With PBEsol, we obtain for Li3MgTaO5 (space group P-1) a ΔE_f of -2.6 eV atom⁻¹.
Calculations on AlPa2TaN6 (space group No. 14) with r2SCAN yield an atomic volume of 12 Å³ per atom.
With r2SCAN, we obtain for the Zr5N6(10-17) surface (space group No. 166) an E_vac − E_F of 2.6 eV.
With r2SCAN+rVV10, we obtain for GeTa4Te4 (space group No. 72) a ΔE_f of -0.4 eV atom⁻¹.
Calculations on the Fe3Al2(150) surface (space group No. 47) with r2SCAN yield a surface energy γ of 1.9 J m⁻².
With r2SCAN0, we obtain for Sr8Ca7CrO16 (space group No. 8) a ΔE_f of -3.0 eV atom⁻¹.
With r2SCAN, we obtain for Li2MoO4 (space group No. 227) a ΔE_f of -2.3 eV atom⁻¹. Experimentally, Li2MoO4 (R-3) has a formation enthalpy of -1520 kJ/mol (298.15 K, National Bureau of Standards evaluation of thermochemical measurements).
Calculations on Y4Hf6Ga2N5 (space group No. 12) with PBEsol yield a mass density of 9.78 g/cc, a decomposition energy ΔE_d (compound minus competing phases) of 29 meV/atom and an electronic DOS g(E_F) of 0.44 per eV per atom.
Calculations on Sc2NF (space group No. 194) with r2SCAN yield a net magnetization of 0.0 μB per atom.
With PBEsol, we obtain for MgNiIrIn (space group No. 216) a net magnetization of 0.0 μB per atom.
With HSEsol, we obtain for CsNaTe (space group No. 129) an atomic volume of 39 Å³ per atom.
With r2SCAN, we obtain for AgMgGe22O46 (space group No. 2) a ΔE_f of -1.7 eV atom⁻¹.